DFT results

- α-germanium(IV) nitride, external pressure of 16 GPa: PET-MAD-S 1.6 (machine-learned potential) volume 11 Å³/atom
- ZrTiSi4 in Amm2: PBE volume 16 Å³/atom
- Li₂MgMn₃O₈ in R3̄m, +2.4% [0001] uniaxial strain: PBEsol volume 10 Å³/atom
- Pb₂BiTaO₆ in P4/mmm: SevenNet-0 (machine-learned potential) volume 16 Å³/atom
- TaNb₅C₆ in P6̄m2: r2SCAN volume 12 Å³/atom
- ScNbCS in R3m: r2SCAN volume 14 Å³/atom
- rock-salt yttrium mononitride, -4.5% [110] uniaxial strain: PBEsol volume 14 Å³/atom [observed: unstrained YN (Fm-3m): volume = 14.50 Å³/atom (diffraction)]
- Hg5SSe2Te2 in Imm2: r2SCAN volume 31 Å³/atom
- BiSbSeTe₂ in R3m, external pressure of 1.5 GPa: PBE+D3(BJ) volume 30 Å³/atom
- fluorite-type PtSn₂: AM05 volume 22 Å³/atom [observed: volume = 22.25 Å³/atom (diffraction)]
- FeSb2 in Fmmm: PBE (remark: not the ground state) volume 20 Å³/atom [observed: FeSb2 (Pnnm): volume = 20.94 Å³/atom (diffraction)]
- BiSe₃ in P4/mmm: PBE volume 27 Å³/atom
- CdZn₂SeTe₂ in Cm: r2SCAN volume 29 Å³/atom
- KLaTi2O6 in P4/mmm: LDA volume 11 Å³/atom
- Mn₃Al₄O₆F₆ in I4̄3m: PBE+U volume 16 Å³/atom
- TiCo2Be in Fm-3m, +0.75% biaxial strain in the (110) plane: PBEsol volume 11 Å³/atom